formula  symmetry  system  functional  remark  result  lab value
HfCoGe₂  P4/nmm, no. 129  +1.5% biaxial strain in the (110) plane  r²SCAN  -  strain normal to the (110) plane -0.743 %  -
SrPt₃Si₂  P6/mmm, no. 191  -  r²SCAN  -  volume 17.6 Å³/atom  -
V₆RhPd  Pm3̄, no. 200  -  SevenNet-0 (machine-learned potential)  -  lowest optical phonon at the zone centre (negative if imaginary) 116.7 cm⁻¹  -
HfMn₄Zn  F4̄3m, no. 216  -  MACE-MPA-0 (machine-learned potential)  -  formation energy -0.12 eV/atom  -
SrAg₂Cu  R3m, no. 160  -  GGA-PBEsol  -  elastic Debye temperature 203.6 K  -
Mg₂HfO₄  Imma, no. 74  -  LDA  -  computed band gap 4.07 eV  -
FePdPt2  P4/mmm  -  HSE06  doubtful  spin polarisation near the Fermi level -33.33 %  -
WCo₃Al₂  P4/mmm, no. 123  +1.5% biaxial strain in the (001) plane  AM05  -  volume 11.8 Å³/atom  -
CoIn  Pm3̄m, no. 221  on the lattice of RhIn  MACE-MPA-0 (machine-learned potential)  without LO-TO splitting  highest zone-center phonon frequency 141 cm-1  -
V₅Mo₂  I4/mmm, no. 139  on the lattice of Ta5Mo2  LAK  -  density of states within about 0.2 eV of the Fermi level 1.630 states/eV per atom  -
YNi₃Cu₂  P6/mmm, no. 191  +1.5% biaxial strain in the (0001) plane, other dimensions held  vdW-DF3-opt2  -  density of states within about 0.2 eV of the Fermi level 0.705 states/eV per atom; energy relative to the unstrained cell 5.030 meV/atom; mean in-plane stress, positive in tension 4.698 GPa  -
ScTe  P6̄m2, no. 187  -  GGA-PBEsol  -  volume 24.4 Å³/atom  ScTe (P63/mmc): volume 24.71 Å³/atom (293 K, diffraction)